{"compound": "Mn2NiAl3", "space_group": "P4/mmm", "system": "(110) surface, 3.9 Å film", "method": "hybrid DFT (HSE06)", "magnetization M [μ_B/atom]": 1.4}
{"compound": "Co2PdAl3 (110) surface", "space_group": "P4/mmm", "system": "thickness t = 5.9 Å", "method": "DFT-PBEsol", "magnetization M [μ_B/atom]": 0.2}
{"compound": "LiCrSe2", "system": "(11-20) thin film, slab thickness ca. 7 Å, Miller indices {110} in the underlying cubic lattice, Na substitution at the outermost Li positions", "method": "DFT (r2SCAN)", "magnetization M [μ_B/atom]": 0.8}
{"compound": "Hf3Mn2Pd (101) surface", "space_group": "P4/mmm", "system": "thickness t = 9.0 Å", "method": "hybrid DFT (HSE06)", "magnetization M [μ_B/atom]": 0.4}
{"compound": "Cr3Rh7", "space_group": "C2/m", "method": "vdW-DF-cx", "remark": "not the ground state", "magnetization M [μ_B/atom]": 0.4}
{"compound": "RhCoPt2", "space_group": "R-3m", "system": "(11-20) surface, 9.4 Å film", "method": "DFT-PBEsol", "magnetization M [μ_B/atom]": 0.6}
{"compound": "AlIrCo4", "space_group": "F-43m", "method": "DFT (r2SCAN)", "magnetization M [μ_B/atom]": 1.3}
{"compound": "RhCo3", "space_group": "P6_3/mmc", "method": "MS-PBEl", "magnetization M [μ_B/atom]": 1.5}
{"compound": "Fe4RuCo4Ni", "space_group": "Pm", "method": "BLYP", "remark": "doubtful", "magnetization M [μ_B/atom]": 1.9}
{"compound": "Fe3Si4 (001) surface", "space_group": "C2/m", "system": "thickness t = 4.4 Å", "method": "hybrid DFT (HSE06)", "magnetization M [μ_B/atom]": 0.8}
{"compound": "LaMn2SiN", "space_group": "Cmcm", "method": "DFT (r2SCAN)", "remark": "not the ground state", "magnetization M [μ_B/atom]": 0.9}
{"compound": "PuSb", "space_group": "Fm-3m", "method": "DFT-PBEsol", "magnetization M [μ_B/atom]": 2.5, "experiment": "saturation moment per atom 0.335 μB (magnetization along the easy [100] axis)"}
{"compound": "CoNi3", "space_group": "P4/mmm", "method": "DFT-PBEsol", "magnetization M [μ_B/atom]": 0.9, "experiment": "Co0.25Ni0.75 (alloy, fcc, Fm-3m): saturation moment per atom 0.876 μB (298 K)"}
{"compound": "BaFe2H6 (10-11) surface", "space_group": "P6/mmm", "system": "thickness t = 9.2 Å", "method": "HISS", "magnetization M [μ_B/atom]": 0.6}
{"compound": "ordered CoGa0.5Al0.5", "system": "(110) thin film, ~8 Å thick, outermost Al replaced by Mn", "method": "DFT (r2SCAN)", "magnetization M [μ_B/atom]": 0.9}
{"compound": "MnPt3O8", "space_group": "R-3m", "system": "sheet, 2 layers", "method": "DFT (LDA)", "remark": "not the ground state", "magnetization M [μ_B/atom]": 0.2}
{"compound": "MnRh2Sb (100) surface", "space_group": "I4/mmm", "system": "thickness t = 8.2 Å", "method": "BLYP", "magnetization M [μ_B/atom]": 1.1}
{"compound": "Ni5Al", "space_group": "P-62m", "method": "DFT (r2SCAN)", "magnetization M [μ_B/atom]": 0.3}
{"compound": "MnPt2Se6", "space_group": "C2/m", "method": "rev-vdW-DF2+U", "magnetization M [μ_B/atom]": 0.3}
{"compound": "WIr", "system": "(110) thin film, slab thickness ca. 8 Å, Miller indices {100} in the underlying cubic lattice, Co substitution at the outermost Ir positions", "method": "DFT (r2SCAN)", "magnetization M [μ_B/atom]": 0.4}
{"compound": "RaRhF6 (11-20) surface", "space_group": "R-3m", "system": "thickness t = 11.4 Å", "method": "DFT (r2SCAN)", "magnetization M [μ_B/atom]": 0.1}
{"compound": "CoPdNi (001) surface", "space_group": "C2/m", "system": "thickness t = 10.1 Å", "method": "r2SCAN+rVV10", "magnetization M [μ_B/atom]": 1.0}
{"compound": "MnAu3", "space_group": "P6_3/mmc", "method": "DFT-PBEsol", "remark": "not the ground state", "magnetization M [μ_B/atom]": 1.1}
{"compound": "RhCo2 (100) surface", "space_group": "P4/nmm", "system": "thickness t = 6.5 Å", "method": "AM05", "magnetization M [μ_B/atom]": 1.2}